Formula & Symmetry & Case & Functional & Remark & Result & experiment \\
\hline
Y4Cr3B6 & R-3m & - & DFT (PBE) & - & largest spin moment on one atom 2.000 μB & - \\
AlBN2 & P3m1 & at 5 GPa & DFT (PBE) & - & change in volume -1.953 % & - \\
anatase-type stannic oxide & I4_1/amd, No. 141 & +1% uniaxial strain parallel to [001] & DFT-LDA & without LO-TO splitting & highest zone-center phonon frequency 750 cm-1 & unstrained SnO2 (rutile, P42/mnm): highest zone-centre phonon 782 cm⁻¹ (single crystal, B2g) \\
AgCuCl2 & R-3m, No. 166 & pressurized to 8 GPa & GFN1-xTB (tight binding) & - & calculated smallest direct gap 0.850 eV & - \\
MgCd2Zn3Se6 & P31m, No. 157 & - & DFT-LDA & - & formation energy -0.69 eV/atom & - \\
W4S5Se3 & Cm, No. 8 & ordered, space group Cm, 45% unlike pairs & PET-MAD-S 1.6+D3(BJ) (machine-learned potential) & - & energy relative to the Cm order with 35% unlike pairs -5.284 meV/atom & - \\
TaNbP2 & Cm, No. 8 & - & WC & - & volume 15.6 Å³/atom & - \\
Zr2TiNiSi4 & Pm, No. 6 & uniaxial strain ∥ [010]: -3%, transverse dimensions constant & r2SCAN meta-GGA & - & density of states within about 0.2 eV of the Fermi level 0.445 states/eV per atom; energy relative to the unstrained cell 11.99 meV/atom; uniaxial stress, positive in tension -8.433 GPa & - \\
Ti6CN5 & P2/m, No. 10 & - & WC & - & density of states within about 0.4 eV of the Fermi level 0.381 states/eV per atom & - \\
Fe5NiO8 & R-3m, No. 166 & - & DFT (PBE) & not the ground state & volume 10.7 Å³/atom & - \\
Cd3HgSe2Te2 & Pmm2, No. 25 & - & DFT-LDA & doubtful: the gap is so narrow that the bands may be crossed or inverted & calculated smallest direct gap 0.027 eV & - \\
TiMo & Cmmm, No. 65 & biaxially strained by -0.5% in the (001) plane & EAM (force field) & doubtful: it relaxed to a cell whose proportions differ from the given one's by over 8% & volume 16.4 Å³/atom & - \\
GaAlN2 & Cm, No. 8 & ordered, space group Cm, 50% unlike pairs & DFT (PBEsol) & - & volume 10.9 Å³/atom & - \\
GaAl5P6 & P3m1, No. 156 & - & r2SCAN meta-GGA & - & volume 20.4 Å³/atom & - \\
Pb2SeTe & Pm, No. 6 & biaxially strained by -3% in the (010) plane & DFT (PBE) & - & volume 31.6 Å³/atom & - \\
CdHg4Te5 & I-4m2, No. 119 & biaxially strained by +1.5% in the (100) plane & DFT (PBE) & - & volume 37.4 Å³/atom & - \\
perovskite barium zirconium trisulfide & Pnma, No. 62 & biaxially strained by +1.5% in the (010) plane & CHGNet 0.3.0+D3(BJ) (machine-learned potential) & - & energy relative to the unstrained cell 3.246 meV/atom; mean in-plane stress, positive in tension 1.435 GPa & - \\
PtSn4 & Ccce, No. 68 & - & PET-MAD-S 1.6 (machine-learned potential) & - & volume 24.0 Å³/atom & volume 23.39 Å³/atom (diffraction) \\
perovskite magnesium metagermanate & - & uniaxial strain ∥ [001]: +3%, transverse dimensions constant & DFT (PBEsol) & - & mean distance to the nearest neighbour 1.940 Å; shortest distance from Ge to its first shell of neighbours 1.899 Å; longest distance from Ge to its first shell of neighbours 1.935 Å & - \\
AlTa5C6 & P-3m1, No. 164 & - & DFT (PBE) & doubtful: it includes the strain energy of another functional's geometry & formation energy -0.50 eV/atom & - \\
6H-carborundum & - & initial symmetry P63mc, configuration 2 & HSE06 hybrid DFT & - & calculated smallest direct gap 4.215 eV & SiC (3C, F-43m): smallest direct gap 6.0 eV (298 K) \\
Ga4Se3S & - & sheet, -1% biaxial strain in its plane & SCAN & - & electron affinity 3.50 eV & - \\
CdZnS2 & R3m & -1.6% uniaxial strain along [0001] & DFT (PBE) & - & hole mass (harmonic mean over directions) 0.347 m_e & - \\
LiNbO3-type manganese(II) titanate & - & pressurized to 8 GPa & DFT (PBEsol) & doubtful & mean electron effective mass 2.02 m_e & - \\